DFT results

crystal	space group	case	functional	calculated smallest direct gap [eV]	measured
alpha-quartz silica	P3121	(0001) surface plane, 12.7 Å film	HSE06@PBE	5.751	bulk SiO2 (P42/mnm): optical gap 8.75 eV (single crystal, 290 K, optical absorption threshold)